DFT results

formula; space group; system; expt.; functional; remark; result
wurtz-stannite Ag2HgGeS4; Pmn21; -; -; DFT-HSE06; -; formation energy from the elements -0.3 eV per atom
CoNiAlSi2; #11; -; -; SevenNet-0 (machine-learned potential); -; V/N 13 A^3/atom
PAsTe3; #11; -; -; DFT-r2SCAN; -; V/N 29 A^3/atom
Zr4Ir2Co; #166; (0001) biaxial strain, ε = +1%; -; PET-OMat-S (machine-learned potential); -; "elastic strain energy 1.805 meV atom⁻¹; mean in-plane stress σ_∥ (positive = tensile) 1.519 GPa"
K2PdMg2Cl8; #12; -; -; DFT-PBEsol; -; V/N 24 A^3/atom
PtPd5As; #123; (001) biaxial strain, ε = +1.5%; -; DFT-r2SCAN; -; calculated energy band gap 0.0 eV
Mn3FeCo4; #123; -; -; DFT-HSE06; -; magnetic moment per atom 2.4 μB/atom
InGaSb2; #166; -; -; DFT (LDA); -; formation energy from the elements 0.0 eV per atom
EuCd2; Imma; -; -; DFT-PBEsol; -; "longitudinal sound velocity v_l (polycrystalline) 2.886 km/s; transverse acoustic velocity v_T in polycrystalline form 1.635 km/s; Debye characteristic temperature from elastic data 185.2 K"
UCuSn; P63/mmc; +3% biaxial strain in the (0001) plane, other dimensions held; -; PBEsol+SOC; -; "DOS within ~0.2 eV of E_F 1.584 states/eV per atom; maximum atom-resolved spin moment 2.251 Bohr magnetons; maximum magnitude of the site-projected orbital moment 1.230 Bohr magnetons"
Pb3ZnTe4; #215; -; -; mBJ; -; "harmonic mean of the directional hole effective masses 0.500 m_e; median energy of optical transitions 3.912 eV"
Y5Cu4Ga; #123; -; -; DFT-r2SCAN; -; DOS within ~0.2 eV of E_F 0.574 states/eV per atom
ScIrFeB2; #119; -; -; r2SCAN+rVV10; -; magnetic moment per atom 0.5 μB/atom
C10H6N2Se2; #2; -; -; r2SCAN+D3(BJ); doubtful: two programs disagree under rVV10; lattice parameter a 7.791 angstrom
Na2SiSe3; #36; (001) biaxial strain, ε = +0.5%; -; DFT-r2SCAN; doubtful; m_e* 0.34 m_e
MnCuCoAl; F-43m; -; -; HSE12s; -; V/N 14 A^3/atom
Co3Cu2AgIn2; #160; -; -; DFT-PBEsol; doubtful: the cells may be in different spin or electronic states, so their differences needn't come from the stated change; magnetic moment per atom 0.1 μB/atom
β-Cu2As2O7; -; uniaxial strain ∥ [001]: -0.8%; -; DFT-PBEsol; -; magnetic moment per atom 0.2 μB/atom
scheelite-type LuVO4; -; (001) biaxial strain, ε = -0.8%; -; DFT-r2SCAN; -; m_e* 2.25 m_e
Ga2AlN3; #8; Cm ordering, 39% unlike pairs; -; DFT (LDA); -; formation energy from the elements -1.1 eV per atom
CO2; #136; at 4 GPa; -; PBEsol+D3; -; m_e* 1.14 m_e
Ti4PtGa; #97; -; -; PET-OMAD-S (machine-learned potential); -; V/N 16 A^3/atom
C16H22N2O4S; #1; at 4 GPa; C16H22N2O4S (P1): a = 5.207, b = 5.876, c = 15.339 Å (single crystal, 173 K, single-crystal X-ray diffraction, on the paper's own axes); rVV10; -; "lattice parameter a 4.876 angstrom; cell length b 5.352 angstrom; unit-cell parameter c 14.93 angstrom; mass density 1.606 g/cm3; mean NN distance 1.152 angstrom; minimum first-shell coordination distance d_min of H 1.026 angstrom"
Nb2Mo5; #139; -; -; DFT-HSE06; -; DOS within ~0.2 eV of E_F 0.399 states/eV per atom